Calculated properties

[PET-OMAD-S+D3(BJ) (machine-learned potential)] trigonal Sb4TeSe3Cl4 (P3m1): E_f = -0.52 eV atom⁻¹
[r²SCAN] orthorhombic K2BaIrO5 (Immm), external pressure of 4 GPa: cell volume per atom = 15.2 Å3/atom
[PBEsol+DMFT] trigonal VMo2TaS8 (P3m1): theoretical band gap = 0.00 eV
[rVV10] monoclinic C28F14O6 (P21/c): modulus of rigidity (Hill average) = 2.65 GPa, VRH Young's modulus = 7.34 GPa, Poisson's ratio from the Hill-averaged bulk and shear moduli = 0.387
[mTASK] InGaAl5As7 (R3m): harmonic mean of the directional hole effective masses = 0.330 m_0
[DFT-LDA] PbSb2O6 (P-31m), +1.5% uniaxial strain along [1-100], other dimensions held: theoretical band gap = 1.60 eV; vs observed: unstrained PbSb2O6 (P-31m): band gap = 3.54 eV (powder, UV-vis diffuse reflectance)
[OFR2] tetragonal NiVGe (I4/mmm): density of states within about 0.2 eV of the Fermi energy = 0.990 states/eV per atom
[MACE-MPA-0 (machine-learned potential)] Ru2CuAl6 (C2/m), C2/m order: bulk modulus = 108 GPa